DFT results

compound	symmetry	case	theory	remark	result	lab value
diaboleite (H$_{4}$Pb$_{2}$CuO$_{4}$Cl$_{2}$)	-	(001) biaxial strain, ε = +1%	PBEsol	-	lattice constant a 5.881 Å; c lattice constant 5.423 Å; density 5.461 g/cm3; mean NN distance 1.506 Å; min. Cl–1NN distance 2.259 Å; d$_{max}$ from Cl to its first coordination shell 2.513 Å	unstrained H4Pb2CuO4Cl2 (diaboleite, P4mm): a = 5.87, c = 5.494 Å, density 5.42 g/cm³ (single crystal, microbalance)
rhombohedral Zn$_{5}$SSe$_{4}$	No. 160	(0001) biaxial strain, ε = +0.5%	WC	-	hole conductivity effective mass (directional harmonic mean) 0.265 m_e; energy difference ΔE with respect to the unstrained lattice 0.411 meV/atom; mean in-plane stress (negative in compression) 0.644 GPa	-
HfGeO4	Cmmm	on the lattice of TiGeO4	SCAN	-	theoretical E$_{g}$ 2.59 eV	-
cubic SmScIr$_{4}$	No. 216	-	PBEsol	-	formation energy per atom -0.64 eV/atom	-
SnSe	-	sheet	PW91	doubtful: the cell's symmetry or starting geometry may have kept it from a lower structure	electron affinity χ 3.52 eV	-
MnGa$_{2}$S$_{4}$	-	two-dimensional structure	PBE	doubtful	work function 5.65 eV	-
orthorhombic BaPt$_{3}$O$_{6}$	No. 65	-	MACE-MPA-0 (machine-learned potential)	without LO-TO splitting	highest Γ-point phonon frequency 584 1/cm	-
KAlTi2O6	Amm2	-	LDA	-	average electron effective mass 2.10 m_e	-
tetragonal Li$_{5}$PH$_{2}$	No. 123	-	PBE+D3(BJ)	-	formation energy per atom -0.50 eV/atom	-
cubic Th	No. 225	I4/mmm starting geometry	SevenNet-l3i5 (machine-learned potential)	-	average volume per atom 32.1 Å³ per atom	volume 32.86 Å³/atom (diffraction)
TiTaSi2	P-6m2	+3.38% shear strain between [11-20] and [0001]	rev-vdW-DF2	-	density of states within about 0.2 eV of the Fermi energy 0.449 states/eV per atom; ⟨v$_{F}$⟩ 6.195 10⁵ m/s; energy difference ΔE with respect to the unstrained lattice 6.347 meV/atom; shear stress 3.867 GPa	-
orthorhombic Ag$_{3}$CuAu$_{2}$Sn$_{2}$	No. 38	-	PBE	doubtful: it includes the strain energy of another functional's geometry	formation energy per atom 0.00 eV/atom	-
In3GaP3As	R3m	-	LAK	-	theoretical minimum vertical band gap 0.896 eV	-
SnS	-	two-dimensional structure, strained +3% along both in-plane axes	PET-OMat-S (machine-learned potential)	without LO-TO splitting	highest Γ-point phonon frequency 299 1/cm	-
ZrCuSiAs-type LaMnAsO	No. 129	pressurized to 4 GPa	PBEsol	doubtful: the gap is so narrow that the bands may be inverted	average electron effective mass 0.68 m_e	-
CSi7	P3m1	at 3 GPa	SCAN	-	density of states within about 0.2 eV of the Fermi energy 0.084 states/eV per atom	-
monoclinic NiFe	No. 12	(001) biaxial strain, ε = -0.75%	SevenNet-l3i5 (machine-learned potential)	-	average volume per atom 11.4 Å³ per atom	unstrained NiFe (P4/mmm): volume 11.49 Å³/atom (diffraction)
rhombohedral AgTaS$_{3}$	No. 161	-	MACE-MPA-0 (machine-learned potential)	-	average volume per atom 20.3 Å³ per atom	AgTaS3 (Cmc21): volume 18.39 Å³/atom (diffraction)
CrAlB3	Cm	-1% biaxial strain in the (001) plane	MACE-MPA-0 (machine-learned potential)	-	energy difference ΔE with respect to the unstrained lattice 2.731 meV/atom; mean in-plane stress (negative in compression) -4.971 GPa	-
orthorhombic Ge$_{2}$Si	No. 44	pressurized to 4 GPa	PBEsol	-	frequency of the lowest Γ-point optical mode (negative values denote imaginary frequencies) 76.15 1/cm	-
monoclinic ZnP$_{2}$O$_{6}$	No. 15	-	HSE06@PBE	-	theoretical E$_{g}$ 6.67 eV	-
monoclinic Nb$_{4}$CN$_{3}$	No. 6	-	PBE	-	average volume per atom 12.0 Å³ per atom	-
VPtSSe3	P3m1	-	rev-vdW-DF2	-	net spin moment 0.20 μB/atom	-
trigonal AlBNP	No. 156	-	LDA	-	density of states within about 0.2 eV of the Fermi energy 0.205 states/eV per atom	-
monoclinic HfTi$_{3}$O$_{8}$	No. 10	-	HSE06	-	theoretical minimum vertical band gap 3.668 eV	-
trigonal NbW$_{3}$TiN$_{5}$	No. 156	-	PBE	-	average volume per atom 10.3 Å³ per atom	-
TlGaSSe	-	two-dimensional structure	LDA	doubtful	IP 5.21 eV	-
orthorhombic NiGe	-	-	LDA	-	density of states within about 0.2 eV of the Fermi energy 0.265 states/eV per atom	-
LiAuO	Cmme	-	PBEsol	-	bulk modulus K 69 GPa	-
vacancy-ordered double perovskite Rb2TiCl6	Fm-3m	-	PET-MAD-S 1.6 (machine-learned potential)	-	formation energy per atom -2.13 eV/atom	formation enthalpy -1767 kJ/mol
cubic perovskite YAlO$_{3}$	No. 221	-	PBEsol	without LO-TO splitting	highest Γ-point phonon frequency 802 1/cm	-
orthorhombic Ti$_{3}$Fe$_{4}$Al$_{4}$	No. 71	-	PBE	-	lattice constant a 4.102 Å; unit cell dimension b 5.692 Å; c lattice constant 13.28 Å	-